Calculations on AuBiNb2O6 in Pmm2, no. 25 (biaxially strained by -3% in the (100) plane) with DFT (PBEsol) yield an a of 3.753 Å, a b-axis length of 7.372 Å, a cell length c of 4.512 Å, a density ρ of 9.149 g/cm^3, an average nearest-neighbour interatomic distance of 2.046 Å and a smallest first-neighbour distance of gold of 2.708 Å.
With MACE-MPA-0 (machine-learned potential), we obtain for SiC in Cm, no. 8 (ε_[010] = +0.8%, uniaxial) an average volume per atom of 11.0 A^3/atom. Measurements on unstrained SiC (27-layer polytype, R3m) find a volume of 10.34 Å³/atom (diffraction).
With SevenNet-l3i5 (machine-learned potential), we obtain for Hf3Zr3Ti2O16 in C2, no. 5 (biaxially strained by +1% in the (010) plane) an E(ε) − E(0) of 1.892 meV atom⁻¹ and a direction-averaged in-plane stress σip (positive for tension) of 2.465 GPa.
With PET-OMat-S (machine-learned potential), we obtain for Ge2N2O in Cmc2_1, no. 36 (biaxially strained by +0.8% in the (001) plane) an E(ε) − E(0) of 1.387 meV atom⁻¹ and a direction-averaged in-plane stress σip (positive for tension) of 2.039 GPa.
With r2SCAN meta-GGA, we obtain for LiPtIn2 in Fm-3m, no. 225 a DOS within ~0.2 eV of EF of 0.231 states/eV per atom and an average vF of 11.77 10⁵ m/s.
Calculations on RuCoSi4 in P4/mmm with PET-OMat-S (machine-learned potential) yield an incompressibility of 156 GPa.
Calculations on Ru11Ir in Pmm2, no. 25 with DFT (PBE) yield a DOS within ~0.4 eV of EF of 0.846 states/eV per atom.
Calculations on an isolated sheet of ordered SnS1.5Se0.5 (biaxial strain ε∥ = +1%) with DFT (PBEsol) (remark: doubtful) yield an ionization potential (IP) of 6.32 eV.
With r2SCAN meta-GGA, we obtain for ordered Hf0.5Ti0.5O2 in Pmc2_1, no. 26 (biaxially strained by -1.5% in the (100) plane) (remark: without LO-TO splitting) an ω_max(Γ) of 983 cm-1.
Calculations on an isolated sheet of CdSiSeTe2 (-1% in-plane uniaxial strain perpendicular to the shortest lattice vector) with WC yield a computed bandgap of 0.00 eV.
With HSE06@PBE, we obtain for orthorhombic tridymite (SiO2) in C222_1, no. 20 (biaxially strained by -2% in the (001) plane) a computed bandgap of 7.46 eV. Experiment gives unstrained SiO2 (phase not stated) a band gap of 9.0 eV (300 K).
With PET-MAD-S 1.6 (machine-learned potential), we obtain for NaAlO2 in Fd-3m an average volume per atom of 15.7 A^3/atom.
With TASK, we obtain for CsYHgSe3 in Cmcm, no. 63 a hole eff. mass (directional harmonic avg.) of 0.608 m0.
Calculations on MgCd2ZnO4 in Cm, no. 8 (external pressure of 10 GPa) with DFT (PBEsol) yield an a of 12.47 Å, a b-axis length of 3.288 Å, a cell length c of 5.641 Å, a density ρ of 6.076 g/cm^3, an average nearest-neighbour interatomic distance of 1.973 Å and a smallest first-neighbour distance of zinc of 1.903 Å.
With SevenNet-l3i5 (machine-learned potential), we obtain for ordered Ta0.5Nb0.5N in Imm2, no. 44 (remark: without LO-TO splitting) an ω_max(Γ) of 484 cm-1.
With PET-OMat-S (machine-learned potential), we obtain for CdNiSe2 in R3m, no. 160 (biaxially strained by -0.8% in the (0001) plane) an E(ε) − E(0) of 0.683 meV atom⁻¹ and a direction-averaged in-plane stress σip (positive for tension) of -0.394 GPa.